Calculated properties

formula, space group, case, functional, remark, result, expt.
CaMnSnO4, Imma, -, r²SCAN+U, -, bulk modulus K 122 GPa, -
Li2CuSb, F-43m, -, DFT-HSE06, -, calculated Eg^dir 1.93 eV, -
TbScGe, I4/mmm, -, DFT-r2SCAN, -, ratio of the two largest principal plasma energies (smaller/larger) 1; solar absorptance of a flat surface 54 %; visible light transmittance of a film 10 nm thick 27 %; −Re(ε)/Im(ε) at a wavelength of 633 nm 0.00; optical reflectivity at a wavelength of 633 nm 50 %; variation of reflectance R with polarisation at 633 nm 13 points, -
barium monoferrite (BaFe2S4), I4/m, -, DFT-r2SCAN, -, formation energy from the elements -1.17 eV/atom, -
barium zinc tungstate, Fm-3m, -, evGW0, -, calculated band gap 5.06 eV, -
Nb2Pd3Se8, Pbam, -, r²SCAN+rVV10, -, formation energy from the elements -0.71 eV/atom, -
monoclinic strontium chromate, -, "(001) surface plane, spin-restricted", DFT-r2SCAN, -, γ_surf 0.38 J m-2, -
La2PbSi2, Cmmm, -, "Eliashberg theory (on r²SCAN's linear response, with PBEsol's spin-orbit correction)", -, "λ⟨ω²⟩ 146 meV²; logarithmic moment ω_log of the Eliashberg spectral function at the r2SCAN level, after any spin-orbit correction 10.5 meV", -
GdRhTe, F-43m, -, Boltzmann equation in r²SCAN, without scattering by spins, "ratio of maximum to minimum directional lattice thermal conductivity at 300 K from the Boltzmann transport equation with the r2SCAN functional 1.00; lattice thermal conductivity along the least conductive direction at 300 K (BTE, r2SCAN) 4.86 W/(m K); average lattice thermal conductivity at 300 K from the Boltzmann transport equation with r2SCAN 4.86 W/(m K); average lattice thermal conductivity at 300 K for a grain size of 20 nm (r2SCAN) 2.51 W/(m K)", -
silicon dioxide, Fd-3m, -, DFT-r2SCAN, -, atomic volume 16.9 Å3/atom, volume 15.04 Å³/atom (diffraction)
V2AlC MAX phase, P63/mmc, -, DFT-r2SCAN, -, maximum phonon frequency ω_max at the Gamma point (no NAC) 700 cm⁻¹, -
CaTi2N3, P-3m1, -, DFT-PBEsol, -, shear modulus μ 165 GPa; Young's modulus (Y) 398 GPa, -
Hf3TaRu4, P4/mmm, (103) surface plane, DFT-r2SCAN, -, γ_surf 2.51 J m-2, -
RaTa8O14, Pbam, -, r²SCAN's bands fitted to HSE06's (with spin-orbit coupling), -, HSE06+SOC band gap of the bands used 0.98 eV, -
LaAgO2, R-3m, -, DFT-HSE06, -, formation energy from the elements -2.27 eV/atom, -
orthorhombic cadmium diphosphide, -, -, DFT-r2SCAN, -, total magnetic moment per atom 0.00 μB per atom, -
Zr6CoGa2, P-62m, (21-30) surface plane, DFT-r2SCAN, -, γ_surf 1.79 J m-2, -
Li6ZnGe2, P3m1, -, DFT-r2SCAN, -, density 3.19 g/cc; decomposition energy (negative if stable) 34 meV atom⁻¹; cohesive energy 2.42 eV/atom; density of states at the Fermi energy 0.14 per eV per atom, -
Ti2PtGa, P4/mmm, (211) surface plane, DFT-r2SCAN, -, γ_surf 1.86 J m-2, -
hexagonal perovskite Ba5Ta4O15, -, temperature: 300, Boltzmann equation in the hybrid HSE06, -, "direction-averaged lattice thermal conductivity κ_lat at 300 K from the HSE06 phonon BTE 2.66 W/(m K); κL along the lowest-κ direction at 300 K (HSE06, BTE) 1.81 W/(m K); anisotropy factor κ_lat(max)/κ_lat(min) at T = 300 K from the BTE with the HSE06 hybrid functional 1.70; mean relative phonon linewidth at 300 K (BTE, HSE06) 2.30 %; κC/(κP + κC) at 300 K (phonon BTE, HSE06) 17.44 %", -
Ti3W2O12, Pbcn, -, "Meep, on r²SCAN with the gap of HSE06", -, wire-grid extinction ratio (ER) at λ = 193 nm 26.1 dB; transmission of the wire grid at 193 nm 28 %, -
Cs3Hg6Tl, R-3m, -, DFT-r2SCAN, -, "r.m.s. velocity on the Fermi surface 3.25 10⁵ m/s; a-axis plasma energy ħω_p 1.56 eV; ωp (E ∥ b) 1.56 eV; ωp,c 3.16 eV", -
HgBeTe2, I-42d, -, DFT-r2SCAN, -, "r2SCAN-BTE phonon thermal conductivity at 300 K, maximised over all directions 1.72 W/(m K)", -
Y2CSe, P63/mmc, -, DFT-r2SCAN, -, atomic volume 20.3 Å3/atom, -